First-principles data

Experimentally, ZrN (Fm-3m) has a volume of 11.99 Å³/atom (diffraction). ZrN (P63/mmc, No. 194) was studied in PBEsol (remark: doubtful), where its V/N equals 13.7 Å3/atom.
In the lab, CoSi2 (Fm-3m) at ambient pressure shows a volume of 12.87 Å³/atom (diffraction). Within PBE, fluorite-type CoSi2 (P = 3 GPa) is found to have a V/N of 12.6 Å3/atom.
Within PBE, Al3B5C (Amm2, No. 38) is found to have a V/N of 8.7 Å3/atom.
Within MACE-MPA-0 (machine-learned potential), PdNi3Si4 (Pm, No. 6) is found to have a V/N of 12.8 Å3/atom.
Within PBE, Sr2RuNbO6 (P4/mmm, No. 123) is found to have a V/N of 13.0 Å3/atom.
Ti4WC5 (R-3m) was studied in PBEsol, where its V/N equals 10.0 Å3/atom.
InB3N4 (Imm2, No. 44) was studied in PET-MAD-S 1.6+D3(BJ) (machine-learned potential), where its V/N equals 11.6 Å3/atom.
Within PBEsol, InBNAs (R3m, No. 160) (P = 2 GPa) is found to have a V/N of 14.4 Å3/atom.
Within PBEsol, LiAgCO3 (P21/c, No. 14) (P21 site ordering, fraction of unlike pairs = 83%) is found to have a V/N of 11.8 Å3/atom.
Within PBE, Ti5NbC3N3 (P3m1) is found to have a V/N of 10.1 Å3/atom.
ordered Si0.5Sn0.5 (P3m1, No. 156) was studied in PET-OMat-S (machine-learned potential), where its V/N equals 27.8 Å3/atom.
Experimentally, SiC (F-43m) has a volume of 10.35 Å³/atom (diffraction). Within PET-OMat-S+D3(BJ) (machine-learned potential), β-SiC is found to have a V/N of 10.3 Å3/atom.
In experiments on unstrained VOCl (Pmmn), the volume is 16.44 Å³/atom (diffraction). VOCl (Pmmn, No. 59) (biaxially strained by -0.8% in the (001) plane) was studied in rev-vdW-DF2, where its V/N equals 16.1 Å3/atom.
Within rigid-ion Morse (force field), CoZnO2 (P3m1, No. 156) (biaxially strained by -1% in the (0001) plane) (remark: not the ground state) is found to have a V/N of 11.7 Å3/atom.
Within PBEsol, GaAlNAs (P3m1, No. 156) is found to have a V/N of 16.1 Å3/atom.
Within PBEsol, RhAg3Sn4 (P2/m, No. 10) is found to have a V/N of 21.3 Å3/atom.